Computed values

Calculations on In_Zn (site 1 of 3) in Mg2Zn5O7 (C2/m) (site fraction 1/15) with PET-OMat-S+D3(BJ) (machine-learned potential) yield a substitution energy of 0.9 eV. Calculations on Mg_Ge^× (4-fold site) in Sr2Mg4InGe3 (P-4m2) (30-atom host supercell, chemical potentials taken from the elemental phases) with r2SCAN+D3(BJ) yield a formation energy of 0.6 eV. Calculations on Sb substituting for W (next to 6 Se) in W3MoSe3Te5 (P3m1) (1 in 9) with PET-OMat-S (machine-learned potential) (remark: doubtful: it includes the strain energy of another functional's geometry) yield a substitution energy of 2.7 eV. When Al2SiO5 (Pnma) is measured, the band gap is 9.1 eV (single crystal, XPS valence edge plus core-level electron energy loss onset). With evGW@r2SCAN, we obtain for Al2SiO5 (Cmcm) a computed band gap of 9.3 eV. Calculations on a (010) film of Li2TlCl3 (about 8 Å thick (on the ordered crystal's own axes), with In for the outermost Tl) with optB88-vdW yield an ionization potential of 6.4 eV. Calculations on MgCd4Se5 (I-4) with PET-OMat-S (machine-learned potential) yield an elastic constant C44 of 22.40 GPa, a Poisson's ratio (Hill average) of 0.342, a longitudinal speed of sound in a polycrystal of 3.653 km/s, a transverse speed of sound in a polycrystal of 1.792 km/s and an elastic Debye temperature of 194.4 K. Calculations on Ge_As (next to 4 Al) in GaAl3PAs3 (Amm2) (site fraction 1/18) with HSE06 (remark: doubtful: it includes the strain energy of another functional's geometry) yield a substitution energy of 2.6 eV. With r2SCAN, we obtain for O_i^× in In2Al5AsSb6 (Imm2) (28-atom host supercell, chemical potentials taken from the elemental phases) a formation energy of -2.0 eV. Calculations on Cd_Lu in Sr2LuBiO6 (C2/m) (site fraction 1/4) with r2SCAN yield a lattice constant a of 10.19 Å, a lattice constant b of 5.896 Å, a lattice constant c of 5.944 Å, a mean distance from the doped site to its 6 nearest neighbours of 2.230 Å and a change in volume per atom of 0.151 %. With LDA, we obtain for a (110)-oriented HgGeSe surface (Pmn21) (13.3 Å thin film) (remark: doubtful: the gap is so narrow that the bands may be crossed or inverted) a computed smallest direct gap of 0.645 eV. In the lab, Mo (bcc, Im-3m) shows a mean surface energy of 2.2 J/m². Calculations on a (001)-oriented A15 molybdenum surface (3.1 Å thin film) with PBEsol yield a surface energy of 3.2 J/m2. With PBEsol, we obtain for Ta5WC6 (C2/m) (remark: without LO-TO splitting) a highest zone-center phonon of 701 cm-1. With HSE06, we obtain for a (100)-oriented Ti8In surface (I4/mmm) (8.9 Å thin film) a density of states within about 0.2 eV of the Fermi level of 0.927 states/eV per atom. In experiments on undoped SrSnO3 (orthorhombic, Pnma), the optical gap is 3.88 eV (powder, UV-Vis reflectance). Calculations on Fe_Sn in strontium stannate (Imma) (site fraction 1/6) with HSE06 yield a computed widest gap near the Fermi level of 1.269 eV, a computed gap between filled and empty levels of 0.909 eV, a net spin moment of the cell of 4 μB and a largest spin moment on one atom of 3.556 μB. With PBEsol, we obtain for In_Au^× in AuAg8In3 (P3m1) (48-atom host supercell, chemical potentials taken from the elemental phases) a formation energy of -0.4 eV. With PBEsol, we obtain for La2Au3Ga5 (P-4m2) a density of states within about 0.4 eV of the Fermi level of 0.451 states/eV per atom. Calculations on Cd substituting for In in Nb4InGaB2 (P-6m2) (1 in 4) with r2SCAN+rVV10 yield a substitution energy of 0.8 eV. Calculations on Er substituting for Y in Y2NiAs2 (P63/mmc) (1 in 12) with PBEsol+DMFT yield a largest lasting moment of a d shell in the paramagnet of 0.035 μB and a largest instantaneous moment of a d shell of 0.957 μB. Calculations on CaBiO2Cl (P21/m) with HSE06 yield a shortest distance between two atoms of 2.068 Å. Calculations on cation-ordered rock-salt lithium orthoniobate with PBEsol yield a formation energy of -2.5 eV/atom. With PBEsol+D3, we obtain for a (010)-oriented MgHg2SeTe2 surface (Cm) (4.5 Å thin film) an electron affinity of 3.6 eV. Calculations on SrY3Au4Al4 (Pm) with MACE-MPA-0 (machine-learned potential) yield a transverse speed of sound in a polycrystal of 1.944 km/s and an elastic Debye temperature of 231.9 K. Calculations on a (100)-oriented BaNd2CoO5 surface (Immm) (3.7 Å thin film) with PBEsol yield a surface energy of 0.9 J/m2. With rSCAN, we obtain for Al_Sn (next to 3 S and 3 Se) in Pb3Sn3S4Se2 (P-1) (site fraction 1/9) (remark: doubtful: it includes the strain energy of another functional's geometry) a substitution energy of -0.4 eV.